Computed values

## L12-ordered CoPt3, +3% (001) biaxial strain, out-of-plane dimension fixed
r²SCAN results
net magnetic moment: 0.79 μB/atom
experiment: unstrained Co0.25Pt0.75 (Pm-3m): saturation moment per atom 0.61 μB

## B2 CoGa, at 3 gigapascals
HSE results
density of states within about 0.2 eV of the Fermi level: 0.267 states/eV per atom
mean Fermi velocity: 6.169 10⁵ m/s

## Co4Zn (I4/m), at 16 GPa
r²SCAN results
change in volume: -6.986 %

## ZrCuGeSi (P4/nmm)
HSEsol results
density of states within about 0.2 eV of the Fermi level: 0.316 states/eV per atom